In experiments on GeS2 (I-42d), the volume is 22.88 Å³/atom (diffraction). When GeS2 (P42/nmc) is calculated with MACE-MPA-0+D3(BJ) (machine-learned potential), the volume per atom is 22.0 Å³ per atom.
When TiCoSi (No. 62) (-1.6% biaxial strain in the (001) plane) is calculated with SevenNet-l3i5 (machine-learned potential), the volume per atom is 12.8 Å³ per atom.
When ordered KSbS0.5Se1.5 (No. 1) (at 6 GPa) is calculated with r²SCAN, the volume per atom is 25.1 Å³ per atom.
We ran PBEsol on MgCuSSe (No. 160) and found that its volume per atom is 21.1 Å³ per atom.